First-principles data

SbTaSe4 (Cm)
functional: PBE+D3(BJ)
volume: 24.1 Å³/atom

HfTi3O8 (P2/m), Ta substituting for Ti (site 1 of 2), 1 in 6
functional: PBE
remark: doubtful
net spin moment of the cell: 0.038 μB
largest spin moment on one atom: 0.051 μB

TiSiO4 (Pmc21)
functional: PBEsol
volume: 18.7 Å³/atom

(11-20) trigonal ordered Mg<sub>0.5</sub>Zn<sub>0.5</sub>Te surface (P3m1), 11.2 Å film
functional: r²SCAN+rVV10
electron affinity: 3.27 eV

NaBeSb (P63/mmc), B substituting for Be, under -1.6% of biaxial strain in the (0001) plane, 1 in 8
functional: r²SCAN
largest spin moment on one atom: 0.253 μB

hexagonal zirconium monogermanide (ZrGe) (P6<sub>3</sub>/mmc)
functional: PBEsol
density of states within about 0.2 eV of the Fermi level: 0.364 states/eV per atom
mean Fermi velocity: 4.346 10⁵ m/s

monoclinic HfZrN<sub>2</sub>O (Cm)
functional: MACE-MPA-0+D3(BJ) (machine-learned potential)
bulk modulus: 204 GPa

RbGeCl3 (P21/m), (100) surface, 5.5 Å film
functional: PBEsol
surface energy: 0.10 J/m2

tetragonal HfTaC<sub>2</sub> (hafnium tantalum carbide) (P4/mmm), neutral Hf antisite on the Ta site (Hf<sub>Ta</sub>), 32-atom cell, from the pure elements
functional: SCAN
remark: doubtful: it includes the strain energy of another functional's geometry
defect formation energy: -1.16 eV

monoclinic FeNi<sub>4</sub> intermetallic (C2/m)
functional: MACE-MPA-0 (machine-learned potential)
energy of formation: -0.03 eV/atom

scheelite SrWO4 (I41/a), Ta substituting for W, 1 in 4
functional: r²SCAN
net spin moment of the cell: 1 μB
largest spin moment on one atom: 0.204 μB

hexagonal Ni<sub>3</sub>CuSn<sub>2</sub> intermetallic (P-6m2), (11-20) surface plane, 4.3 Å film
functional: r²SCAN
remark: doubtful
density of states within about 0.2 eV of the Fermi level: 0.703 states/eV per atom

InAl<sub>2</sub>P<sub>3</sub> (indium aluminum phosphide), (010)-oriented film, about 12 Å thick ({110} on the underlying cubic axes), with N for the outermost P
functional: HSE06@PBE
theoretical smallest direct gap: 1.071 eV

Mg3Zn2CdO6 (P31m), Li substituting for Zn, 1 in 6
functional: r²SCAN+rVV10
substitution energy: 1.20 eV

cubic HfRh<sub>3</sub> intermetallic (Pm-3m), (111) surface plane, 4.5 Å film
functional: PET-OMat-S (machine-learned potential)
surface energy: 1.97 J/m2

orthorhombic tin(II) oxide (SnO) (Pmn2<sub>1</sub>), two-dimensional (2D) nanosheet, 2 layers
functional: LDA
remark: doubtful
hole mass (harmonic mean over directions): 3.140 m_e

(001) monoclinic NiSeS surface (P2<sub>1</sub>/c), 5.7 Å film
functional: optB88-vdW
remark: doubtful
density of states within about 0.2 eV of the Fermi level: 0.478 states/eV per atom

NaCl-type SmO
functional: PBEsol
lattice constant a: 4.944 Å
experiment: a = 4.941 Å (rock salt, powder)

(11-20) rhombohedral Cd<sub>3</sub>ZnS<sub>2</sub>Se<sub>2</sub> surface (R3m), 10.3 Å film
functional: PBEsol
surface energy: 0.30 J/m2

WVS2Se2 (P3m1, #156), niobium-on-tungsten substitution, on 1 of 4 sublattice sites
functional: LDA
density of states within about 0.4 eV of the Fermi level: 0.481 states/eV per atom
spin polarisation near the Fermi level: -9.64 %
net spin moment of the cell: 2.204 μB
largest spin moment on one atom: 0.530 μB

(100) tetragonal ScBS<sub>3</sub> surface (I-4m2), 5.1 Å film
functional: MACE-MPA-0 (machine-learned potential)
surface energy: 0.79 J/m2

monoclinic Hf<sub>2</sub>CoNi<sub>3</sub>Si<sub>4</sub> (hafnium cobalt nickel silicide) (Cm)
functional: PBE
density of states within about 0.4 eV of the Fermi level: 0.614 states/eV per atom

α-NaVO3 (C2/c)
functional: PBEsol
lattice constant a: 10.65 Å
lattice constant b: 9.536 Å
lattice constant c: 5.897 Å
density: 2.874 g/cm³
mean distance to the nearest neighbour: 1.815 Å
β of the conventional cell: 109.8 °
experiment: a = 10.543, b = 9.458, c = 5.876 Å (powder XRD, on the paper's own axes), density 2.91 g/cm³ (α, monoclinic, single crystal, directly measured)

(0001) hcp lanthanum metal surface, 12.1 Å film
functional: PBE+D3(BJ)
work function: 3.22 eV
experiment: La (phase not stated): work function 3.3 eV (thermionic)

monoclinic lithium metahafnate (Li<sub>2</sub>HfO<sub>3</sub>) (C2/c), (010) surface plane, 4.5 Å film
functional: PBEsol
ionization energy: 4.85 eV

(11-20) rhombohedral PbSnSSe surface (R3m), 8.5 Å film
functional: PBE
surface energy: 0.17 J/m2

Cr<sub>2</sub>Si<sub>2</sub>TeS<sub>5</sub>, two-dimensional (2D) nanosheet
functional: rSCAN
remark: not the ground state; doubtful: it includes the strain energy of another functional's geometry
energy of formation: -0.71 eV/atom

CaMgSi (Pnma), (010) surface, 8.8 Å film
functional: PBE
ionization energy: 2.86 eV

trigonal TiPb<sub>2</sub>S<sub>6</sub> (titanium lead sulfide) (P-3m1), Al on the Pb site (Al<sub>Pb</sub>), 1 in 8
functional: PBE+D3(BJ)
lattice constant a: 3.664 Å
lattice constant c: 16.45 Å
mean distance from the doped site to its 6 nearest neighbours: 2.441 Å
change in volume per atom: -3.776 %

CoCu4 (C2/m), (100) surface, 7.3 Å film
functional: PBEsol
mean distance to the nearest neighbour: 2.456 Å
distance between the film's outermost nuclei: 6.384 Å
shortest distance between two atoms: 2.443 Å

tantalum(IV) selenide (TaSe<sub>2</sub>), two-dimensional (2D) nanosheet
functional: PBEsol
lattice constant a: 3.423 Å
mean distance to the nearest neighbour: 2.587 Å
height between the outermost atoms: 3.339 Å
mean distance from Se to its 3 nearest neighbours: 2.587 Å

SnPtSeS<sub>3</sub>, two-dimensional (2D) nanosheet
functional: HSE06@PBE
ionization energy: 6.24 eV